First-principles data

compound & symmetry & case & theory & remark & volume [Å³/atom] & lab value \\
\hline
Mo2Al3 & I4/mmm & - & r²SCAN & - & 15.3 & - \\
NaLaTi2O6 & P4/mmm & - & MACE-MPA-0 (machine-learned potential) & - & 12.0 & - \\
tetragonal TlSe & I4/mcm & - & MACE-MPA-0 (machine-learned potential) & - & 31.1 & volume = 28.02 Å³/atom (diffraction) \\
Ni9GeSb2 & P4/mmm & -3% axial strain in the [001] direction & PET-OMat-S (machine-learned potential) & - & 12.3 & - \\
Au2Cu2SnBi & Cmcm & - & r²SCAN & - & 19.2 & - \\
Mo3Rh4Co & Cmm2 & - & PBEsol & - & 13.8 & - \\
CoNi2Pd & P4/mmm & - & EAM (force field) & - & 12.1 & - \\
Fe7InN2 & P4/mmm & - & SOGGA & - & 10.5 & - \\
Ti6Al3C2N & P6322 & +0.75% biaxial strain in the (0001) plane & PBEsol & - & 13.5 & - \\
SrB2S4 & R-3 & - & MACE-MPA-0 (machine-learned potential) & - & 23.4 & volume = 21.93 Å³/atom (diffraction) \\
XeCl2 & I4/mmm & - & LDA & - & 35.4 & - \\
InGa3Al2N6 & C222 & - & r²SCAN & - & 11.7 & - \\
B-type Sc2O3 & C2/m & at 6 GPa & HSE06 & - & 10.7 & Sc2O3 (Ia-3) at ambient pressure: volume = 11.96 Å³/atom (diffraction) \\
C17H10FN3O2 & P-1 & under 4.5 GPa & r2SCAN+D3(BJ) & doubtful: the cell isn't fully relaxed & 8.1 & C17H10FN3O2 (P-1) at ambient pressure: volume = 10.26 Å³/atom (293 K, diffraction) \\
K2PdHg2Cl8 & C2/m & +1.5% (100) biaxial strain & PBEsol & - & 26.9 & - \\
SiGe3 & Imm2 & - & vdW-DF-cx & - & 22.8 & - \\